Computed values

When brownmillerite-type dicalcium ferrite is calculated with RPBE, the spin moment at the Fe site is 3.56 μ_B. When it is measured, the ordered moment is 4.5 μB (for Fe, 4.2 K).
We ran PBE0 on spinel cadmium ferrite in Fd-3m and found that its spin moment at the Fe site is 4.06 μ_B.
When wüstite (ferrous oxide) is calculated with AM05, the spin moment at the Fe site is 3.24 μ_B. In experiments on it, the ordered moment is 4.03 μB (for Fe, for the composition Fe₀.₉₉O, at 8 K, by neutron diffraction, on a powder).
We ran DFT-LDA on B20 FeGe in P213 and found that its spin moment at the Fe site is 0.00 μ_B. As measured, it has an ordered moment of 1 μB (for Fe).
We ran vdW-DF2 on KFeO2 in Pbca and found that its spin moment at the Fe site is 3.23 μ_B. Measurements on it find an ordered moment of 3.91 μB (for Fe, neutron powder diffraction).
When chalcopyrite AgFeSe2 is calculated with PBE+D3, the spin moment at the Fe site is 2.99 μ_B.
When schreibersite (triiron phosphide) is calculated with AM05, the spin moment at the Fe site is 2.04 μ_B. Experiment gives it an ordered moment of 1.25 μB (Fe3P type, for Fe, Fe(III) site, neutron diffraction).
We ran r2SCAN+rVV10 on Fe2MnSi in Fm-3m and found that its spin moment at the Fe site is 0.87 μ_B and its spin moment at the Mn site is 2.74 μ_B. Experiment gives it an ordered moment of 2.3 μB (L2_1 full Heusler, for Mn, neutron diffraction).
We ran revPBE on orthorhombic LuFeO3 in Pnma and found that its spin moment at the Fe site is 3.58 μ_B. In the lab, LuFeO3 (P63cm) shows an ordered moment of 2.84 μB (for Fe, at 6 K, by neutron diffraction, on a bulk sol-gel sample).
When ferrous orthosilicate (Fe2SiO4) in Pnma is calculated with DFT (PBE), the spin moment at the Fe site is 3.35 μ_B. Experimentally, Fe2SiO4 (Pnma) has an ordered moment of 4 μB (for Fe, 4.2 K, Fe I site).
We ran DFT (PBEsol) on L12 Fe3Pt in Pm-3m and found that its spin moment at the Fe site is 2.16 μ_B and its spin moment at the Pt site is 0.04 μ_B. Experimentally, Fe3Pt (Pm-3m) has an ordered moment of 2.7 μB (ordered fcc, for Fe) and an ordered moment of 0.5 μB (ordered fcc, for Pt).
When beta-iron monoboride is calculated with hybrid DFT (HSE06), the spin moment at the Fe site is 2.99 μ_B. In the lab, FeB (Pnma) shows an ordered moment of 1.1 μB (for Fe, 4 K, magnetisation).
When CaFeSi2O6 in C2/c is calculated with DFT (PBE), the spin moment at the Fe site is 3.41 μ_B.
When MgFe2O4 in Imma is calculated with DFT (PBEsol), the spin moment at the Fe site is 3.22 μ_B. Experimentally, MgFe2O4 (spinel, Fd-3m) has an ordered moment of 2.48 μB (for Fe, Fe3+ on octahedral B site, 14 mol% Mg on A sites, neutron diffraction).
We ran revPBE on La4FeSb2S10 in Pbcm and found that its spin moment at the Fe site is 3.07 μ_B.
When orthorhombic yttrium orthoferrite in Pnma is calculated with DFT (PBE), the spin moment at the Fe site is 3.54 μ_B.